Simulation summary

According to PBE+D3, vacancy-ordered double perovskite Cs2SnCl6 has a volume of 33.5 Å³/atom. Experiment gives it a volume of 30.77 Å³/atom (diffraction).
At the PET-OMAD-S (machine-learned potential) level, Ge3CSi12 (Pm) shows a volume of 19.0 Å³/atom.
According to LDA, Ir2PtCoSi4 (#6) has a volume of 13.5 Å³/atom.
According to PBEsol, ZnInAlO4 (#74) has a volume of 11.0 Å³/atom.
At the PET-MAD-S 1.6 (machine-learned potential) level, WMo2 (Fmmm) shows a volume of 15.9 Å³/atom.
At the PBEsol level, AlIn2GaTe3Se (#71) shows a volume of 25.8 Å³/atom.
According to PET-OMAD-S (machine-learned potential), ordered Cd0.5Zn0.5S (#156) has a volume of 21.9 Å³/atom.
At the PBE level, Fe3NiSb7As (#6) shows a volume of 20.1 Å³/atom.